Crystal & Symmetry & Case & Method & Volume [Å³ per atom] & experimental value \\
\hline
La2Mo2O7 & I4_1/a & - & r²SCAN+U & 14 & La2Mo2O7 (Pnnm): volume = 13.05 Å³/atom (diffraction) \\
MnIn & P4/mmm & - & r²SCAN & 18 & - \\
Mo2ReC3 & P-62m & - & r²SCAN & 10 & - \\
Sr2YBiSe5 & C2/m & no spin & r²SCAN & 31 & - \\